Relaxed structures from a DFT study of interstitial Au in ZrSiO4 (I41/amd)

They can include metastable forms and reference structures, such as a clean host or a free molecule. Learned potentials proposed many of the starting structures, and made any amorphous part.

A periodic cell (AuO64Si16Zr16, charge -1), relaxed in r2SCAN with forces of up to 0.35 eV/Å left:
97
Lattice="6.6226 -6.6226 5.988 6.6226 6.6226 5.988 -6.6226 -6.6226 5.988" pbc="T T T"
O -1.265 -1.686 2.706
O 1.17 -1.627 2.655
Zr 3.11 1.678 3.694
Si -0.026 -1.675 3.755
O 3.279 -0.404 4.127
O 3.221 -2.841 4.205
O 0.02 -2.9 4.837
O 0.022 -0.498 4.869
Zr 0.002 -5.004 5.22
Si 3.258 -1.588 5.239
O 4.52 -5.012 5.512
O 2.133 -5.145 5.595
O -4.544 -4.988 5.61
O 2.033 1.67 5.65
O -2.122 -4.964 5.651
O 4.471 1.694 5.672
O 4.49 -1.631 6.31
O 2.04 -1.384 6.29
Si -3.356 -4.957 6.71
Zr 6.62 -1.684 6.706
Zr -0.069 -1.58 6.72
Si 3.255 1.719 6.717
Zr 6.573 5.014 6.74
Si 3.469 -4.971 6.763
O -0.103 -6.219 7.135
O 6.465 -6.153 7.142
O 6.799 -3.723 7.086
O -0.253 -3.794 7.2
O 6.581 0.451 7.152
O 6.57 2.904 7.159
Au 2.031 -3.51 7.705
O 3.257 -6.263 7.773
O -3.414 -6.177 7.777
O -3.367 -3.727 7.767
O 3.288 0.527 7.824
O 3.234 2.922 7.8
O 4.614 -4.244 7.871
Zr -3.361 -8.266 8.231
Zr 3.263 -8.257 8.229
Si 6.263 -4.885 8.2
Si 6.578 1.675 8.218
Si -0.207 -5.067 8.264
Zr 3.434 -1.47 8.266
O 1.166 -8.26 8.643
O -1.257 -1.631 8.642
O 5.452 -1.613 8.629
O -1.274 -8.271 8.657
O 7.856 -1.642 8.667
O 1.173 -1.511 8.669
O 7.655 -4.862 9.249
O -1.412 -5.021 9.319
O 5.366 1.673 9.302
O 7.793 1.659 9.292
O 1.014 -5.147 9.353
O 5.414 -5.402 9.574
Si -0.049 -8.267 9.718
Zr 3.372 -4.981 9.698
Si 6.642 -1.658 9.728
Si -0.055 -1.62 9.732
Zr 9.894 1.648 9.733
Zr 3.279 1.703 9.738
O 3.223 -7.048 10.15
O 9.891 -2.883 10.138
O 3.382 -2.843 10.121
O 9.94 -0.466 10.111
O 3.264 -9.482 10.167
O 3.337 -0.403 10.172
O -0.026 -9.499 10.764
O -0.079 -7.081 10.824
O -0.043 -2.871 10.757
O 6.546 -2.881 10.781
O -0.056 -0.422 10.814
O 6.595 -0.445 10.793
Zr -0.011 -11.572 11.218
Si 3.265 -8.25 11.218
Zr -0.08 -4.972 11.224
Zr 6.565 -4.998 11.226
Si 3.295 -1.651 11.222
Si 9.9 -1.66 11.208
O 2.027 -4.92 11.635
O 4.478 -4.89 11.71
O 2.062 -8.241 12.295
O 4.496 -8.242 12.273
O 2.044 -1.654 12.256
O 8.663 -1.67 12.258
O 11.113 -1.672 12.29
O 4.489 -1.649 12.318
Si 3.226 -4.926 12.726
Zr 6.584 -1.676 12.709
O 6.549 -6.159 13.14
O 6.614 -3.722 13.153
O 3.246 -6.166 13.78
O 3.212 -3.717 13.815
Zr 3.283 -8.262 14.208
Si 6.586 -4.942 14.213
O 7.813 -4.977 15.273
O 5.364 -4.931 15.255

A periodic cell (AuO64Si16Zr16, charge -2, atomic moments summing to 0.8 μB), relaxed in r2SCAN with forces of up to 0.31 eV/Å left:
97
Lattice="6.6226 -6.6226 5.988 6.6226 6.6226 5.988 -6.6226 -6.6226 5.988" pbc="T T T"
O -1.254 -1.646 2.648
O 1.187 -1.651 2.661
Si -0.041 -1.636 3.717
Zr 2.989 1.522 3.858
O 3.391 -2.901 4.183
O 3.188 -0.511 4.157
O -0.07 -2.869 4.738
O -0.025 -0.442 4.821
Zr -0.001 -4.951 5.238
Si 3.298 -1.691 5.252
O -4.577 -5.076 5.637
O 4.494 -5.132 5.622
O 2.144 -4.896 5.622
O -2.131 -5.049 5.713
O 4.458 1.559 5.722
O 1.98 1.608 5.785
O 2.066 -1.775 6.3
O 4.491 -1.453 6.3
Si -3.388 -5.017 6.746
Zr -0.038 -1.675 6.698
Zr 6.599 4.954 6.737
Si 3.31 -4.833 6.835
Zr 6.527 -1.697 6.766
Si 3.26 1.586 6.805
O 0.008 -3.726 6.935
O 0.269 -6.143 7.132
O 6.703 -3.778 7.146
O 6.52 -6.201 7.188
O 6.605 0.409 7.215
O 6.563 2.861 7.203
O 4.168 -3.595 7.513
O -3.521 -3.734 7.729
O -3.443 -6.227 7.828
O 3.387 -6.201 7.812
O 3.29 2.833 7.848
O 3.235 0.365 7.871
O 2.111 -4.162 8.027
Zr -3.339 -8.308 8.236
Si 6.461 -4.959 8.234
Si 0.598 -4.865 8.154
Zr 3.274 -1.846 8.199
Zr 3.291 -8.286 8.252
Si 6.584 1.641 8.268
O 1.163 -1.64 8.628
O 1.197 -8.307 8.724
O -1.237 -8.195 8.654
O -1.278 -1.657 8.716
O 7.777 -1.662 8.674
O 5.36 -1.61 8.695
Au -1.353 -4.279 9.091
O 7.651 -4.933 9.343
O 5.363 1.614 9.333
O 7.817 1.653 9.32
O 5.308 -5.022 9.377
O 1.177 -5.572 9.584
Si -0.004 -1.674 9.746
Si -0.049 -8.281 9.765
Zr 3.196 -5.068 9.783
Si 6.572 -1.651 9.76
Zr 3.268 1.567 9.755
Zr 9.925 1.607 9.801
O 3.271 -9.567 10.196
O 3.361 -7.136 10.188
O 3.271 -2.957 10.166
O 9.757 -2.911 10.185
O 3.272 -0.518 10.166
O 9.851 -0.492 10.172
O -0.09 -9.539 10.794
O 6.568 -2.87 10.832
O -0.01 -0.454 10.82
O 6.607 -0.443 10.839
O -0.155 -7.14 10.909
O 0.102 -2.857 10.874
Zr -0.067 -11.619 11.232
Si 3.287 -1.722 11.234
Si 9.871 -1.7 11.25
Si 3.269 -8.347 11.259
Zr -0.033 -5.051 11.294
Zr 6.511 -4.957 11.263
O 2.05 -4.966 11.747
O 4.479 -5.006 11.715
O 2.019 -8.255 12.29
O 4.477 -8.337 12.346
O 2.083 -1.715 12.326
O 4.513 -1.681 12.307
O 11.127 -1.734 12.274
O 8.689 -1.684 12.363
Si 3.274 -4.993 12.793
Zr 6.61 -1.6 12.763
O 6.55 -6.191 13.156
O 6.561 -3.726 13.185
O 3.266 -6.227 13.839
O 3.304 -3.766 13.843
Zr 3.213 -8.307 14.243
Si 6.586 -4.972 14.226
O 5.371 -5.002 15.295
O 7.803 -4.981 15.293

A periodic cell (AuO64Si16Zr16, atomic moments summing to 0.8 μB), relaxed in r2SCAN with forces of up to 0.23 eV/Å left:
97
Lattice="6.6226 -6.6226 5.988 6.6226 6.6226 5.988 -6.6226 -6.6226 5.988" pbc="T T T"
O -1.247 -1.702 2.676
O 1.197 -1.651 2.673
Si -0.023 -1.672 3.744
Zr 3.263 1.663 3.735
O 3.348 -0.417 4.101
O 3.249 -2.861 4.216
O -0.076 -0.425 4.786
O 0.014 -2.869 4.851
Zr -0.073 -4.998 5.212
Si 3.289 -1.582 5.225
O 2.118 -5.085 5.626
O 4.539 -5.062 5.592
O -2.162 -5.015 5.601
O -4.575 -4.969 5.661
O 2.062 1.657 5.661
O 4.499 1.693 5.674
O 2.067 -1.312 6.248
O 4.501 -1.628 6.309
Si 3.374 -5.064 6.701
Si -3.345 -4.972 6.718
Zr 6.595 -1.664 6.726
Zr -0.099 -1.522 6.708
Si 3.28 1.695 6.731
Zr 6.594 4.968 6.734
O -0.032 -6.264 7.14
O -0.502 -3.916 7.135
O 6.608 2.88 7.143
O 6.585 -6.196 7.182
O 6.592 -3.756 7.166
O 6.593 0.441 7.163
Au 1.577 -3.355 7.603
O -3.33 -6.193 7.779
O 3.274 -6.234 7.813
O 3.735 -3.868 7.797
O -3.346 -3.752 7.79
O 3.346 0.511 7.837
O 3.25 2.905 7.805
Zr -3.332 -8.275 8.222
Zr 3.279 -8.294 8.237
Si 6.591 -4.974 8.239
Zr 3.366 -1.521 8.245
Si 6.602 1.669 8.225
Si -0.139 -5.105 8.258
O -1.231 -1.642 8.644
O 5.418 -1.644 8.647
O -1.246 -8.299 8.654
O 1.194 -8.287 8.669
O 7.842 -1.662 8.651
O 1.2 -1.235 8.734
O 1.119 -5.184 9.349
O 7.82 -4.964 9.298
O 5.384 1.694 9.3
O 7.815 1.663 9.301
O -1.298 -5.062 9.37
O 5.405 -5.018 9.352
Si -0.032 -8.29 9.733
Zr 3.322 -4.996 9.75
Si 6.628 -1.657 9.719
Si -0.025 -1.576 9.737
Zr 3.274 1.669 9.731
Zr 9.911 1.652 9.717
O 3.254 -2.87 10.115
O 9.919 -2.881 10.144
O 9.925 -0.455 10.126
O 3.273 -9.499 10.163
O 3.292 -7.06 10.159
O 3.359 -0.424 10.169
O 0.026 -2.866 10.732
O -0.034 -9.512 10.803
O -0.054 -7.089 10.829
O 6.608 -2.881 10.78
O 6.6 -0.441 10.784
O -0.113 -0.42 10.867
Zr -0.017 -11.587 11.223
Si 3.259 -8.277 11.224
Zr -0.037 -4.982 11.229
Zr 6.597 -4.956 11.216
Si 3.287 -1.667 11.215
Si 9.914 -1.66 11.216
O 2.063 -4.957 11.644
O 4.492 -4.933 11.644
O 2.046 -8.278 12.292
O 4.472 -8.264 12.296
O 4.506 -1.703 12.287
O 8.687 -1.659 12.279
O 11.125 -1.674 12.299
O 2.061 -1.639 12.279
Si 3.275 -4.953 12.722
Zr 6.601 -1.686 12.709
O 6.526 -6.119 13.105
O 6.625 -3.726 13.142
O 3.285 -6.183 13.782
O 3.27 -3.74 13.802
Zr 3.29 -8.283 14.217
Si 6.593 -4.937 14.215
O 7.811 -4.967 15.285
O 5.374 -4.937 15.272

A periodic cell (AuO64Si16Zr16, charge +3), relaxed in r2SCAN with forces of up to 0.38 eV/Å left:
97
Lattice="6.6226 -6.6226 5.988 6.6226 6.6226 5.988 -6.6226 -6.6226 5.988" pbc="T T T"
Au 1.645 0.268 1.488
O -1.232 -1.753 2.656
O 1.215 -1.686 2.655
Si -0.032 -1.677 3.748
Zr 3.385 1.7 3.821
O 3.284 -0.452 4.089
O 3.341 -2.9 4.176
O 0.032 -2.885 4.811
O -0.033 -0.417 4.766
Zr 0.055 -4.979 5.207
Si 3.298 -1.641 5.222
O -2.017 -4.836 5.556
O 2.083 1.633 5.621
O 2.098 -4.988 5.658
O 4.519 -5 5.656
O 4.524 1.645 5.665
O -4.496 -4.942 5.784
O 2.078 -1.645 6.291
O 4.523 -1.622 6.286
Si 3.3 -4.98 6.744
Si -3.108 -4.793 6.68
Zr -0.006 -1.668 6.743
Zr 6.612 -1.636 6.722
Si 3.282 1.64 6.723
Zr 6.47 4.768 6.688
O -0.033 -6.192 7.141
O 6.517 -3.741 7.098
O 6.637 0.406 7.14
O 6.628 2.81 7.135
O -0.008 -3.752 7.164
O 6.322 -6.184 7.281
O -3.03 -6.187 7.679
O 3.326 -6.194 7.819
O 3.302 -3.754 7.797
O 3.285 0.427 7.799
O 3.284 2.861 7.79
O -3.222 -3.742 7.865
Zr 3.281 -8.285 8.248
Si -0.007 -4.979 8.217
Zr 3.299 -1.673 8.217
Si 6.631 1.6 8.224
Zr -3.175 -8.48 8.268
Si 6.404 -4.792 8.284
O 1.226 -8.27 8.643
O 7.829 -1.688 8.645
O -1.19 -8.307 8.655
O 5.389 -1.687 8.654
O -1.228 -1.621 8.675
O 1.215 -1.645 8.669
O 7.788 -4.937 9.186
O -1.227 -5.001 9.304
O 1.196 -4.988 9.302
O 5.405 1.621 9.263
O 7.848 1.637 9.293
O 5.31 -4.836 9.405
Si 0.032 -8.285 9.723
Si 6.614 -1.675 9.724
Si -0.004 -1.64 9.739
Zr 3.342 1.644 9.657
Zr 9.913 1.607 9.741
Zr 3.241 -4.98 9.754
O 3.263 -2.886 10.146
O 3.262 -9.531 10.158
O 3.312 -7.078 10.155
O 9.903 -2.885 10.168
O 3.326 -0.419 10.197
O 9.912 -0.45 10.159
O 0.013 -9.509 10.779
O 0.004 -7.071 10.79
O -0.049 -2.901 10.784
O 6.654 -2.905 10.793
O 6.605 -0.454 10.794
O 0.011 -0.451 10.872
Zr -0.093 -11.544 11.141
Si 3.302 -8.299 11.226
Zr 0.004 -5.014 11.204
Si 3.325 -1.681 11.213
Si 9.885 -1.662 11.226
Zr 6.571 -4.978 11.294
O 2.068 -4.986 11.657
O 4.51 -5.001 11.686
O 2.086 -8.313 12.304
O 4.528 -8.312 12.295
O 4.527 -1.754 12.303
O 2.079 -1.699 12.304
O 11.106 -1.686 12.295
O 8.69 -1.648 12.307
Si 3.285 -5.023 12.726
Zr 6.634 -1.662 12.702
O 6.633 -6.195 13.151
O 6.634 -3.759 13.161
O 3.279 -6.219 13.808
O 3.287 -3.813 13.815
Zr 3.306 -8.257 14.225
Si 6.634 -4.982 14.226
O 5.393 -4.977 15.285
O 7.833 -4.989 15.33

A periodic cell (AuO64Si16Zr16, atomic moments summing to 0.8 μB), relaxed in r2SCAN with forces of up to 0.16 eV/Å left:
97
Lattice="6.6226 -6.6226 5.988 6.6226 6.6226 5.988 -6.6226 -6.6226 5.988" pbc="T T T"
Au 1.644 0.028 1.495
O 1.21 -2.067 2.746
O -1.222 -1.692 2.663
Si -0.011 -1.747 3.75
Zr 3.34 1.676 3.754
O 3.269 -0.447 4.124
O 3.364 -2.897 4.184
O 0.031 -0.46 4.749
O -0.088 -2.903 4.881
Zr 0.01 -4.979 5.239
Si 3.301 -1.649 5.224
O -2.052 -4.864 5.588
O 4.487 -4.926 5.606
O -4.468 -4.814 5.623
O 2.072 -4.978 5.662
O 2.084 1.637 5.657
O 4.509 1.618 5.656
O 2.081 -1.671 6.295
O 4.521 -1.619 6.296
Si 3.301 -4.969 6.719
Si -3.21 -4.842 6.7
Zr -0.01 -1.666 6.736
Zr 6.619 -1.64 6.721
Si 3.293 1.636 6.736
Zr 6.544 4.824 6.715
O 6.612 -3.68 7.145
O 6.555 2.79 7.119
O -0.011 -6.187 7.168
O 6.166 -6.037 7.159
O -0.015 -3.745 7.187
O 6.64 0.401 7.155
O 3.304 -6.188 7.792
O -2.875 -6.039 7.802
O -3.319 -3.681 7.816
O 3.309 -3.746 7.775
O 3.291 0.423 7.815
O 3.299 2.863 7.798
Zr -3.251 -8.42 8.246
Zr 3.307 -8.279 8.228
Si -0.008 -4.969 8.242
Zr 3.306 -1.666 8.225
Si 6.613 1.61 8.229
Si 6.502 -4.84 8.261
O -1.193 -8.299 8.648
O 1.234 -8.279 8.655
O 1.215 -1.669 8.666
O 7.835 -1.651 8.67
O -1.227 -1.617 8.664
O 5.396 -1.643 8.653
O 1.22 -4.979 9.301
O 7.761 -4.811 9.337
O 5.395 1.618 9.285
O 7.832 1.637 9.298
O -1.193 -4.927 9.355
O 5.344 -4.865 9.372
Si 0.018 -8.285 9.72
Zr 3.284 -4.979 9.721
Si 6.608 -1.653 9.733
Si -0.007 -1.648 9.735
Zr 9.919 1.634 9.736
Zr 3.308 1.654 9.72
O 3.321 -9.479 10.122
O 3.315 -7.057 10.146
O 3.38 -2.902 10.08
O 9.924 -2.881 10.165
O 3.263 -0.459 10.213
O 9.919 -0.44 10.167
O -0.007 -9.504 10.783
O -0.001 -7.064 10.783
O -0.068 -2.896 10.776
O 6.596 -2.856 10.827
O 0.024 -0.448 10.837
O 6.602 -0.434 10.804
Zr -0.047 -11.57 11.208
Si 3.309 -8.277 11.216
Zr -0.004 -4.988 11.216
Zr 6.61 -4.967 11.226
Si 3.305 -1.746 11.211
Si 9.899 -1.663 11.229
O 2.084 -4.986 11.651
O 4.522 -5.004 11.664
O 2.084 -2.064 12.215
O 2.082 -8.275 12.279
O 4.521 -8.267 12.297
O 4.516 -1.694 12.298
O 8.683 -1.656 12.294
O 11.11 -1.677 12.3
Si 3.302 -5.013 12.719
Zr 6.611 -1.655 12.719
O 6.625 -6.198 13.132
O 6.617 -3.759 13.151
O 3.276 -6.222 13.793
O 3.36 -3.833 13.831
Zr 3.298 -8.264 14.23
Si 6.624 -4.986 14.213
O 5.407 -5.005 15.293
O 7.833 -4.985 15.293

A periodic cell (AuO168Si42Zr42, charge +3), relaxed in r2SCAN with forces of up to 0.15 eV/Å left:
253
Lattice="-13.2452 0 5.988 -6.6226 -13.2452 0 3.3113 3.3113 14.9701" pbc="T T T"
O -4.527 -8.271 0.314
Si -3.314 -4.935 0.741
O -6.74 -10.335 1.084
O -6.907 -12.82 1.289
O -9.899 -12.8 1.821
O -3.311 -6.155 1.814
O -3.316 -3.724 1.824
Si -6.857 -11.417 2.229
Si -6.629 -4.94 2.256
Zr -3.369 -1.647 2.266
O -5.397 -8.295 2.649
O -7.831 -8.297 2.673
O -1.241 -1.732 2.664
O -5.43 -1.639 2.683
O -12.026 -11.6 3.304
O -5.406 -4.96 3.324
O -7.847 -4.949 3.33
O -7.873 -11.453 3.421
Si -6.605 -8.295 3.74
Zr -3.314 -4.941 3.75
Zr -9.981 -11.574 3.753
Zr -9.939 -4.963 3.752
Si -6.651 -1.659 3.752
O -9.949 -9.501 4.164
O -9.932 -7.057 4.167
O -3.32 -7.042 4.157
O -3.324 -2.858 4.171
O -10.018 -2.839 4.234
O -3.301 -0.422 4.167
O 0.021 -0.416 4.73
O -6.547 -9.551 4.782
O -13.214 -9.513 4.804
O -13.242 -7.084 4.806
O -6.619 -7.083 4.817
O -6.625 -2.875 4.827
O -6.645 -0.44 4.827
Zr -13.203 -11.593 5.217
Si -9.929 -8.281 5.236
Zr -13.254 -5.032 5.21
Zr -6.621 -4.978 5.241
Si -9.897 -1.593 5.249
Si -3.293 -1.641 5.245
Zr -6.667 -11.608 5.332
O -15.251 -11.444 5.582
O -11.144 -11.599 5.668
O -8.717 -11.606 5.698
O -17.711 -11.446 5.66
O -11.167 -4.991 5.675
O -8.719 -4.983 5.664
O -4.534 -4.959 5.664
O -2.096 -4.961 5.66
O -15.334 -8.274 6.302
O -11.144 -8.287 6.314
O -8.699 -8.309 6.296
O -4.536 -8.256 6.312
O -4.516 -1.642 6.311
O -2.071 -1.633 6.309
O -8.726 -1.718 6.357
O -11.175 -1.454 6.364
Si -16.408 -11.374 6.652
Zr -13.234 -8.308 6.733
Zr -6.617 -8.271 6.743
Si -9.937 -5.033 6.728
Si -3.312 -4.96 6.736
Zr -13.428 -1.855 6.717
Zr -6.572 -1.67 6.733
Si -9.939 -11.605 6.76
O -13.266 -3.828 7.138
O -13.225 -10.387 7.166
O -6.617 -10.387 7.165
O -13.246 -6.236 7.158
O -6.63 -6.188 7.159
O -6.625 -3.75 7.163
O -6.63 0.422 7.168
O 0.012 0.434 7.161
Au -11.564 0.216 7.575
O -9.622 0.498 7.701
O -9.937 -10.384 7.818
O -16.464 -10.32 7.849
O -9.927 -6.228 7.815
O -3.314 -6.18 7.804
O -9.944 -3.805 7.807
O -3.306 -3.738 7.805
O -3.315 0.423 7.822
Si -13.201 -11.604 8.236
Zr -9.932 -8.312 8.234
Zr -3.314 -8.268 8.222
Zr -16.548 -8.206 8.227
Si -13.245 -5.036 8.244
Si -6.625 -4.971 8.237
Zr -3.28 -1.657 8.246
Zr -9.779 -1.86 8.319
Si 0.008 1.647 8.254
O -14.467 -8.288 8.661
O -12.024 -8.3 8.66
O -7.842 -8.287 8.653
O -5.407 -8.276 8.654
O -12.039 -1.883 8.67
O -7.785 -1.685 8.683
O -5.369 -1.655 8.656
O -1.197 -1.651 8.655
O -18.618 -11.63 8.982
O -14.425 -11.591 9.323
O -12 -11.603 9.317
O -14.466 -4.984 9.305
O -12.019 -4.988 9.302
O -7.851 -4.964 9.304
O -5.405 -4.969 9.305
O -1.215 1.647 9.312
O 1.224 1.656 9.319
Si -13.244 -8.294 9.731
Si -6.625 -8.279 9.728
Zr -3.307 -4.957 9.72
Si -13.266 -1.718 9.737
Si 0.021 -1.645 9.73
Zr -3.292 1.644 9.743
Zr -16.413 -11.508 9.798
Zr -9.931 -5.038 9.761
Si -6.555 -1.659 9.756
O -3.306 -7.048 10.143
O -9.941 -0.445 10.082
O -16.563 -9.48 10.171
O -9.932 -9.516 10.16
O -9.938 -7.086 10.159
O -9.863 -2.896 10.182
O -3.302 -2.869 10.156
O -3.298 -0.435 10.163
O -13.25 -9.513 10.805
O -6.623 -9.495 10.805
O -13.243 -7.07 10.8
O -6.631 -7.059 10.801
O -13.283 -2.89 10.845
O -6.594 -2.875 10.818
O -6.596 -0.428 10.806
O 0.017 -0.425 10.802
Si -9.944 -8.303 11.233
Si -3.308 -8.271 11.197
Si -16.562 -8.245 11.234
Zr -13.249 -4.987 11.24
Zr -6.615 -4.966 11.229
Si -3.304 -1.653 11.234
Si -9.924 -1.63 11.223
Zr 0.006 1.661 11.236
Zr -6.571 1.655 11.258
O -17.771 -11.597 11.578
O -11.147 -4.97 11.647
O -4.527 -4.942 11.641
O -2.083 -4.935 11.638
O -15.34 -11.579 11.655
O -8.711 -4.992 11.652
O -4.517 1.656 11.659
O -2.082 1.661 11.66
O 2.093 1.685 11.681
O -15.339 -8.262 12.293
O -11.162 -8.286 12.3
O -8.724 -8.281 12.302
O -4.528 -8.263 12.283
O -11.157 -1.642 12.269
O -8.707 -1.604 12.29
O -4.525 -1.645 12.307
O -2.087 -1.647 12.306
Si -16.586 -11.584 12.718
Zr -13.25 -8.28 12.723
Zr -6.657 -8.271 12.708
Si -9.93 -4.964 12.726
Si -3.304 -4.921 12.701
Zr -13.233 -1.684 12.734
Zr -6.615 -1.652 12.74
Zr -0.002 -1.642 12.716
Si -3.299 1.667 12.732
O -13.245 -6.188 13.145
O -6.63 -3.741 13.148
O -0.027 0.446 13.149
O -13.248 -10.37 13.152
O -6.642 -10.355 13.155
O -6.606 -6.186 13.151
O -13.234 -3.754 13.157
O -6.623 0.444 13.153
O -16.591 -10.362 13.777
O -9.942 -10.361 13.799
O -9.936 -6.179 13.798
O -3.306 -6.153 13.76
O -9.923 -3.732 13.783
O -3.305 -3.72 13.795
O -9.964 0.444 13.784
O -3.314 0.451 13.806
Zr -3.365 -8.201 14.106
Zr -9.945 -8.269 14.218
Si -13.24 -4.975 14.225
Si -6.619 -4.96 14.219
Zr -9.922 -1.646 14.219
Zr -3.311 -1.622 14.223
Si -6.638 1.66 14.228
Si -0.068 1.665 14.21
O -14.472 -8.281 14.634
O -12.029 -8.276 14.642
O -7.846 -8.275 14.641
O -5.402 -8.285 14.628
O -12.012 -1.651 14.636
O -1.224 -1.634 14.647
O -7.839 -1.637 14.654
O -5.401 -1.636 14.659
O -14.461 -4.965 15.291
O -12.019 -4.967 15.293
O -7.835 -4.964 15.295
O -5.395 -4.942 15.289
O 1.158 1.635 15.288
O -7.859 1.66 15.299
O -5.426 1.663 15.308
O -1.256 1.676 15.307
Si -13.254 -8.275 15.701
Si -6.63 -8.274 15.708
Zr -9.93 -4.959 15.711
Zr -3.314 -4.893 15.701
Si -6.622 -1.635 15.732
Zr -9.943 1.664 15.723
Zr -3.346 1.668 15.719
O -16.558 -9.494 16.129
O -9.934 -9.498 16.133
O -9.919 -7.053 16.131
O -9.927 -2.865 16.135
O -9.928 -0.419 16.148
O -3.313 -2.849 16.152
O -3.316 -0.414 16.154
O -13.259 -9.486 16.788
O -13.252 -7.054 16.776
O -6.6 -7.059 16.784
O -13.233 -2.863 16.787
O -6.617 -2.858 16.802
O -6.629 -0.42 16.818
Si -9.933 -8.275 17.191
Zr -6.619 -4.953 17.208
Zr -13.238 -4.941 17.198
Si -9.93 -1.648 17.208
Zr -6.644 1.67 17.218
O -11.147 -4.975 17.633
O -8.705 -4.969 17.63
O -8.713 1.698 17.67
O -4.565 1.652 17.661
O -15.35 -8.275 18.286
O -11.145 -8.277 18.259
O -11.147 -1.659 18.287
O -8.717 -1.658 18.293
Zr -13.219 -8.227 18.651
Si -9.925 -4.987 18.698
Si -9.933 1.689 18.736
O -13.243 -6.155 19.111
O -13.24 -3.72 19.132
O -6.579 2.945 19.181
O -9.942 0.437 19.797
O -9.934 2.884 19.855
Si -13.242 -4.94 20.195
O -12.023 -1.635 20.632
